Computed values

According to r²SCAN, InGaAl2P4 in P-42m has a static dielectric constant of 10.7.
According to PBEsol, Cs2Rb2OAt2 in I4/mmm (remark: doubtful) has a static dielectric constant of 7.7.
At the PBEsol level, Mg2Cd2Zn2Te5S in C2 (remark: doubtful) shows a static dielectric constant of 10.4.
According to PBEsol, Zn6S3Se2Te in P31m (remark: doubtful) has a static dielectric constant of 9.9.
At the PBEsol level, tetragonal SrHfO3 in I4/mcm (+0.75% biaxial strain in the (110) plane) shows a static dielectric constant of 40.9. As measured, unstrained SrHfO3 (orthorhombic perovskite, Pnma) has a static permittivity of 26.2 (300 K, parallel-plate capacitance).
According to PBEsol, Na3MoO3F3 in R3 (-4.5% biaxial strain in the (0001) plane) has a static dielectric constant of 5.9.
At the PBEsol level, Mg3Zn2Se5 in I-4m2 shows a static dielectric constant of 8.4.
According to PBEsol, Ba2BN2Cl in R-3m has a static dielectric constant of 9.2.
At the r²SCAN level, CaAlSiO4F in C2/c shows a static dielectric constant of 9.0.
According to PBEsol, BaPbSO6 in P312 has a static dielectric constant of 15.5.
According to PBEsol, Lu2BiSbO6 in R3 has a static dielectric constant of 15.9.
At the PBEsol level, Cu2SiSe3 in Cmc2_1 (remark: doubtful) shows a static dielectric constant of 13.5.
At the PBEsol level, RbY2AgS4 in P-6m2 shows a static dielectric constant of 20.1.
At the PBEsol level, B5N4Sb in I-4 shows a static dielectric constant of 10.1.
According to GAM, Ca2LaTaO6 in R-3 has a static dielectric constant of 52.4. Experiment gives Ca2LaTaO6 (P21/c) a static permittivity of 23 (ceramic, at microwave frequency).
At the PBEsol level, ordered Zn0.5Cd0.5Se in Cm (at 1 GPa) (remark: doubtful) shows a static dielectric constant of 10.8.
At the LDA level, zinc-blende MgSe in F-43m (+3% biaxial strain in the (001) plane) shows a static dielectric constant of 7.3.
According to PBEsol, ScInCO in P6_3mc (remark: doubtful) has a static dielectric constant of 27.6.
At the PBEsol level, CdB2PbO6 in R-3 shows a static dielectric constant of 12.3.
According to PBEsol, Ca3AsBr3 in Pm-3m has a static dielectric constant of 11.1.
According to PBEsol, LaYTl2S4 in P2/m (+0.8% biaxial strain in the (001) plane) has a static dielectric constant of 24.6.
According to r²SCAN, KLi2SbSe2S2 in Fmm2 has a static dielectric constant of 7.8.
According to PBEsol, BeCdSe2 in C2 has a static dielectric constant of 10.1.
At the PBEsol level, Rb2K2OBr2 in I4/mmm (remark: doubtful) shows a static dielectric constant of 8.4.
According to r2SCAN+D3(BJ), SrZrF6 in Cmme has a static dielectric constant of 10.4.
According to r²SCAN, BiAlO2S in P4mm has a static dielectric constant of 27.9.
At the PBEsol level, Cs2Na2ZrS3Se in P1 shows a static dielectric constant of 6.4.
At the r²SCAN level, CuAlSe2 in P42/m shows a static dielectric constant of 6.0. Experimentally, CuAlSe2 (I-42d) has a static permittivity of 8.28 (in the basal plane, polarised infrared reflectivity).
According to PBEsol, Na2Hf2O5 in C2/m (+1.5% uniaxial strain along [100], other dimensions held) has a static dielectric constant of 9.3.
At the r²SCAN level, LaTeO3F in P-1 (+1% uniaxial strain along [100]) shows a static dielectric constant of 8.8.
At the PBEsol level, TlKHgTe in F-43m (remark: doubtful) shows a static dielectric constant of 22.6.
According to r²SCAN, SnGe2S6 in C2/c has a static dielectric constant of 8.9.